Simulation summary

Within DFT-r2SCAN, Ti₅CrSn₂O (Cm) is found to have a lattice constant a of 9.772 Å, a lattice constant b of 6.100 Å, a lattice constant c of 4.659 Å, a density of 6.518 g/cm³, a mean distance to the nearest neighbour of 2.226 Å and a β of the conventional cell of 91.88 °. Within r2SCAN+D3(BJ), C₁₆H₈N₂ (P1̄) (remark: doubtful: two programs disagree under rVV10) is found to have a lattice constant a of 3.763 Å. Experiment gives it a = 3.798, b = 8.391, c = 9.099 Å (103 K, X-ray diffraction, on the paper's own axes). NOIF₄ (I4cm) (P = 1 GPa) was studied in HSE06+D3, where its lattice constant a equals 6.286 Å, its lattice constant c equals 11.02 Å, its density equals 3.551 g/cm³, its mean distance to the nearest neighbour equals 1.744 Å and its mean distance from the I site to its 4 nearest neighbours equals 2.018 Å. Ag₂HgGeSOTe₂ (P1) ((001) biaxial strain, ε = -1%) was studied in DFT-PBEsol, where its lattice constant a equals 5.141 Å, its lattice constant b equals 5.885 Å, its lattice constant c equals 6.930 Å, its density equals 7.162 g/cm³, its mean distance to the nearest neighbour equals 2.291 Å and its shortest distance from Ag to its first shell of neighbours equals 2.418 Å. Within DFT-r2SCAN, PdAu4Ag3 (I4/mmm) is found to have a lattice constant a of 4.089 Å, a lattice constant c of 16.30 Å, a density of 14.84 g/cm³, a mean distance to the nearest neighbour of 2.874 Å, a shortest distance from Au to its first shell of neighbours of 2.868 Å and a longest distance from Au to its first shell of neighbours of 2.909 Å. Within r2SCAN+rVV10, ordered MoOI₀.₅Cl₃.₅ (P1) ((100) biaxial strain, ε = +1.5%) is found to have a lattice constant a of 6.268 Å, a lattice constant b of 6.594 Å, a lattice constant c of 8.054 Å, a density of 3.350 g/cm³, a mean distance to the nearest neighbour of 2.129 Å and a shortest distance from O to its first shell of neighbours of 1.696 Å. Within DFT-r2SCAN, Ag₂SnTe₃ (Cmc2₁) is found to have a lattice constant a of 13.63 Å, a lattice constant b of 7.873 Å, a lattice constant c of 7.512 Å, a density of 5.908 g/cm³ and a mean distance to the nearest neighbour of 2.766 Å. ordered GeS₀.₇₅Te₀.₂₅ (C2/m) was studied in DFT-r2SCAN, where its lattice constant a equals 13.17 Å, its lattice constant b equals 3.919 Å, its lattice constant c equals 6.735 Å, its density equals 4.968 g/cm³, its mean distance to the nearest neighbour equals 2.639 Å and its β of the conventional cell equals 98.44 °. Within DFT-r2SCAN, niobium diarsenide (C2/m) is found to have a lattice constant a of 9.371 Å, a lattice constant b of 3.415 Å, a lattice constant c of 7.836 Å, a density of 7.386 g/cm³, a mean distance to the nearest neighbour of 2.609 Å and a β of the conventional cell of 119.5 °. Experimentally, NbAs2 (C2/m) has a = 9.356, c = 7.797 Å (monoclinic C12/m1, powder XRD, on the paper's own axes) and a density of 7.41 g/cm³ (monoclinic). Zr₃PdSi₃ (C2/m) ((001) biaxial strain, ε = +4.5%) was studied in DFT-r2SCAN, where its lattice constant a equals 10.63 Å, its lattice constant b equals 4.081 Å, its lattice constant c equals 12.69 Å, its density equals 6.024 g/cm³, its mean distance to the nearest neighbour equals 2.581 Å and its shortest distance from Pd to its first shell of neighbours equals 2.465 Å. Within DFT-HSE06, cubic double perovskite ScPb₂TaO₆ is found to have a lattice constant a of 8.122 Å, a density of 9.127 g/cm³, a mean distance to the nearest neighbour of 2.168 Å and a shortest distance from Pb to another atom of 2.872 Å. Experimentally, it has a = 8.136 Å (powder X-ray diffraction). V3Pd2Pt (P4/mmm) (+2.4% uniaxial strain along [110]) was studied in DFT-r2SCAN, where its lattice constant a equals 2.686 Å, its lattice constant c equals 11.65 Å, its density equals 11.08 g/cm³, its mean distance to the nearest neighbour equals 2.686 Å, its shortest distance from V to its first shell of neighbours equals 2.686 Å and its longest distance from V to its first shell of neighbours equals 2.745 Å. Al5SiS4 (I4/m) (at 12 GPa) was studied in DFT-PBEsol, where its lattice constant a equals 7.810 Å, its lattice constant c equals 4.919 Å, its density equals 3.224 g/cm³, its mean distance to the nearest neighbour equals 2.441 Å, its shortest distance from Al to its first shell of neighbours equals 2.433 Å and its longest distance from Al to its first shell of neighbours equals 2.511 Å. Within r2SCAN+D3(BJ), WHfS2Te2 (P-3m1) (at 4.5 GPa) is found to have a lattice constant a of 3.264 Å, a lattice constant c of 26.77 Å, a density of 9.163 g/cm³, a mean distance to the nearest neighbour of 2.649 Å, a shortest distance from Hf to its first shell of neighbours of 2.877 Å and a longest distance from Hf to its first shell of neighbours of 2.877 Å. Within rVV10, boron nitride (Fmm2) is found to have a lattice constant a of 2.518 Å, a lattice constant c of 4.355 Å, a density of 2.246 g/cm³ and a mean distance to the nearest neighbour of 1.452 Å. In experiments on BN (phase not stated), the density is 2.3 g/cm³ (ceramic, 298 K). bismuth tungstate (C2/m) (-3% strain applied along the [010] axis) was studied in DFT-r2SCAN, where its lattice constant a equals 16.44 Å, its lattice constant b equals 3.704 Å, its lattice constant c equals 8.353 Å, its density equals 9.325 g/cm³, its mean distance to the nearest neighbour equals 2.044 Å and its shortest distance from W to its first shell of neighbours equals 1.775 Å. Experimentally, unstrained Bi2WO6 (Pca21) has a density of 9.5 g/cm³. Within HSE06+D3, C₂P₂O₆S₂ (C2/c) (P = 6 GPa) is found to have a lattice constant a of 7.719 Å, a lattice constant b of 6.973 Å, a lattice constant c of 11.21 Å, a density of 2.717 g/cm³ and a mean distance to the nearest neighbour of 1.453 Å. Ti2GeN (P63/mmc) was studied in DFT-r2SCAN, where its lattice constant a equals 3.029 Å, its lattice constant c equals 12.87 Å, its density equals 5.923 g/cm³, its mean distance to the nearest neighbour equals 2.248 Å, its shortest distance from Ge to its first shell of neighbours equals 2.705 Å and its longest distance from Ge to its first shell of neighbours equals 3.029 Å. Within DFT-r2SCAN, La₂Pd₂Tl (P4/mbm) (P = 4.5 GPa) is found to have a lattice constant a of 7.862 Å, a lattice constant c of 3.845 Å, a density of 9.714 g/cm³, a mean distance to the nearest neighbour of 2.905 Å, a shortest distance from Pd to its first shell of neighbours of 2.801 Å and a longest distance from Pd to its first shell of neighbours of 3.103 Å. Nb₂SnReSe₈ (Cm) (+2.25% strain applied along the [010] axis) was studied in r2SCAN+rVV10, where its lattice constant a equals 12.96 Å, its lattice constant b equals 3.521 Å, its lattice constant c equals 12.24 Å, its density equals 6.768 g/cm³, its mean distance to the nearest neighbour equals 2.580 Å and its shortest distance from Se to its first shell of neighbours equals 2.498 Å. Within DFT-r2SCAN, Cd₂Zn₅Te₇ (R3m) is found to have a lattice constant a of 4.403 Å, a lattice constant c of 76.04 Å, a density of 5.639 g/cm³, a mean distance to the nearest neighbour of 2.669 Å, a shortest distance from Te to its first shell of neighbours of 2.641 Å and a longest distance from Te to its first shell of neighbours of 2.821 Å. Within DFT-r2SCAN, Al3BN2P2 (P3m1) is found to have a lattice constant a of 3.296 Å, a lattice constant c of 11.13 Å, a density of 2.881 g/cm³ and a mean distance to the nearest neighbour of 1.897 Å. Within DFT-PBEsol, MnPt₂Co₃ (C2/m) (-0.75% strain applied along the [010] axis) is found to have a lattice constant a of 8.256 Å, a lattice constant b of 3.639 Å, a lattice constant c of 5.208 Å, a density of 13.91 g/cm³, a mean distance to the nearest neighbour of 2.562 Å and a shortest distance from Mn to its first shell of neighbours of 2.547 Å. TiSHCl (R3m) (+0.8% biaxial strain in the (0001) plane) was studied in HSE06+D3, where its lattice constant a equals 3.266 Å, its lattice constant c equals 19.22 Å, its density equals 3.266 g/cm³, its mean distance to the nearest neighbour equals 2.179 Å, its shortest distance from Ti to its first shell of neighbours equals 1.886 Å and its longest distance from Ti to its first shell of neighbours equals 1.886 Å. Within DFT-r2SCAN, Cd₃In₂Al (Cmmm) ((001) biaxial strain, ε = -2.4%) is found to have a lattice constant a of 5.112 Å, a lattice constant b of 17.12 Å, a lattice constant c of 3.111 Å, a density of 7.240 g/cm³, a mean distance to the nearest neighbour of 2.956 Å and a shortest distance from In to its first shell of neighbours of 3.111 Å. Within DFT-HSE06, BaZrPbO5 (C2/c) (-0.5% biaxial strain in the (100) plane) is found to have a lattice constant a of 7.386 Å, a lattice constant b of 9.951 Å, a lattice constant c of 7.834 Å, a density of 6.449 g/cm³, a mean distance to the nearest neighbour of 2.116 Å and a shortest distance from Pb to its first shell of neighbours of 2.042 Å. Within rev-vdW-DF2, Ti₃TaSe₈ (P3̄m1) is found to have a lattice constant a of 3.509 Å, a lattice constant c of 24.26 Å, a density of 6.139 g/cm³ and a mean distance to the nearest neighbour of 2.567 Å. Cu4Zr2Te5S (Cm) was studied in DFT-HSE06, where its lattice constant a equals 20.06 Å, its lattice constant b equals 4.056 Å, its lattice constant c equals 7.304 Å, its density equals 6.239 g/cm³, its mean distance to the nearest neighbour equals 2.550 Å and its β of the conventional cell equals 97.72 °. Within r2SCAN+D3(BJ), chlorotrifluorosilane (Cmc2₁) (P = 3 GPa) (remark: doubtful) is found to have a lattice constant a of 6.732 Å. In3Al2N4Sb (R3m) (at 1.5 GPa) was studied in DFT-r2SCAN, where its lattice constant a equals 3.518 Å, its lattice constant c equals 45.89 Å, its density equals 5.835 g/cm³, its mean distance to the nearest neighbour equals 2.108 Å, its shortest distance from N to its first shell of neighbours equals 1.825 Å and its longest distance from N to its first shell of neighbours equals 2.257 Å. Within DFT-r2SCAN, Ca₂PtRhSi₂ (P2₁/m) ((001) biaxial strain, ε = -1.5%) is found to have a lattice constant a of 7.142 Å, a lattice constant b of 3.987 Å, a lattice constant c of 8.191 Å, a density of 6.185 g/cm³, a mean distance to the nearest neighbour of 2.630 Å and a shortest distance from Pt to its first shell of neighbours of 2.466 Å. Within r2SCAN+D3(BJ), C₄H₆ (C2/m) is found to have a lattice constant a of 7.321 Å, a density of 1.035 g/cm³, a mean distance to the nearest neighbour of 1.115 Å and a β of the conventional cell of 104.3 °. In the lab, it shows a = 7.159, b = 6.455, c = 4.078 Å (5 K, high-resolution neutron powder diffraction, on the paper's own axes).